DFT results

Q: What does PBE+D3(BJ) give for PbF4 (space group I4/mmm) (at 4 GPa)?
A: The volume is 13.7 A^3/atom.
In the lab, PbF4 (I4/mmm) at ambient pressure shows a volume of 14.48 Å³/atom (diffraction).

Task: estimate the r2SCAN result for monoclinic Al3GaO6 (space group No. 8) (+1.5% biaxial strain in the (010) plane).
Answer: lowest Γ-point phonon frequency excluding acoustic modes (imaginary reported as negative) 161.2 cm^-1

Task: estimate the rev-vdW-DF2 result for trigonal TiTaNb4N6 (space group No. 156) (+4.5% shear strain between [0001] and [1-100]).
Answer: DOS near E_F (about ±0.4 eV) 0.284 states/eV per atom

Task: estimate the PET-OMat-S (machine-learned potential) result for Sn2SeTe (space group R-3m) (on the lattice of Pb2SeTe).
Answer: shear modulus (VRH average) 17.41 GPa, isotropic Young's modulus in the Voigt–Reuss–Hill (VRH) scheme 44.07 GPa, elastic modulus C11 53.41 GPa, elastic modulus C12 15.75 GPa, elastic modulus C13 24.70 GPa and elastic modulus C33 44.96 GPa

Q: What does LDA give for rhombohedral Si2CGe (space group No. 160) (+3% uniaxial strain along [0001], other dimensions held)?
A: The D(E_F) is 0.217 states/eV per atom, the mean magnitude of the group velocity on the Fermi surface is 8.328 10⁵ m/s, the strain energy is 11.31 meV per atom and the σ_uniaxial (tensile > 0) is 8.323 GPa.

Task: estimate the PBEsol result for fcc Ir (space group Fm-3m).
Answer: elastic modulus C44 283.7 GPa, Poisson's ratio (Voigt–Reuss–Hill average) 0.241, v_L (polycrystal) 5.617 km s⁻¹, speed of sound (shear waves, polycrystal) 3.281 km s⁻¹ and Debye temperature from elastic wave velocities 448.6 K
When Ir (Fm-3m) is measured, the C44 is 270 GPa (0 K), the Poisson's ratio is 0.26, the longitudinal speed of sound is 5.38 km/s (298 K), the transverse speed of sound is 3050 m/s (fcc) and the Debye temperature is 420 K (calorimetric, limit T to 0 K).

Task: estimate the PBE result for tetragonal CaBaSn2O6 (space group No. 123) (on the lattice of CaPbSn2O6) (remark: doubtful).
Answer: harmonic average of the effective mass of holes over crystal directions 1.795 m_e

Q: What does PW91 give for Cu6GaPb (space group Pmm2)?
A: The DOS near E_F (about ±0.2 eV) is 0.292 states/eV per atom.

Q: What does HSE06 give for cubic zirconium carbide (space group No. 216) (on the lattice of TiC)?
A: The calculated minimum direct band gap is 1.018 eV.

Task: estimate the PBE result for cubic CsO4Cl (space group F-43m) (+0.5% uniaxial strain along [110]) (remark: without LO-TO splitting).
Answer: top zone-centre optical mode 1014 cm^-1

Q: What does GW (G0W0 from PBE) give for trigonal ScInN2 (space group No. 156) (on the lattice of ScGaN2)?
A: The calculated electronic band gap is 2.65 eV.

Q: What does PBEsol give for cubic Mo6CoAg (space group No. 200)?
A: The volume is 14.8 A^3/atom.

Q: What does LDA give for rhombohedral Cr3TiN (space group No. 166)?
A: The DOS near E_F (about ±0.4 eV) is 1.349 states/eV per atom and the maximum site-projected spin moment is 0.007 μB.

Task: estimate the PBEsol+D3(BJ) result for monoclinic CaMgCd2Cl8 (space group No. 10) (remark: doubtful).
Answer: harmonic average of the effective mass of holes over crystal directions 1.558 m_e

Task: estimate the SevenNet-l3i5+D3(BJ) (machine-learned potential) result for Cs2GeCl3I3 (space group R3m) (remark: without LO-TO splitting).
Answer: top zone-centre optical mode 282 cm^-1

Task: estimate the PBE result for cubic LiZn (space group No. 227).
Answer: bulk modulus B_0 43 GPa

Task: estimate the PBEsol result for cubic LaGeAlTiO6 (space group No. 216).
Answer: m_e* 0.43 m_e

Task: estimate the PBE result for hexagonal Mg5ZnO6 (space group No. 187).
Answer: harmonic average of the effective mass of holes over crystal directions 2.533 m_e

Q: What does PBEsol give for monoclinic GdGa2AlO6 (space group No. 8)?
A: The ΔH_f is -2.57 eV per atom.

Q: What does rSCAN give for β-molybdenum digermanide (remark: doubtful: it includes the strain energy of another functional's geometry)?
A: The total energy with respect to the Pnma structure is 45.17 meV per atom.

Q: What does PBEsol give for WC-type niobium nitride?
A: The volume is 10.7 A^3/atom.
In experiments on it, the volume is 10.44 Å³/atom (diffraction).

Task: estimate the PBEsol result for monoclinic SnSi4Ge5 (space group No. 8) (+0.8% uniaxial strain along [001]).
Answer: volume 22.8 A^3/atom

Q: What does r2SCAN give for cubic cobalt monogermanide (at 6 GPa)?
A: The lowest Γ-point phonon frequency excluding acoustic modes (imaginary reported as negative) is 148.0 cm^-1.

Task: estimate the PBEsol result for tetragonal PdCoSi4 (space group No. 123) (+0.75% biaxial strain in the (001) plane).
Answer: calculated electronic band gap 0.00 eV